{"formula": "cubic lanthanum aluminum oxide", "xc": "optB88-vdW", "V/N [A^3/atom]": 11.1, "measured": "volume = 11.08 Å³/atom (diffraction)"}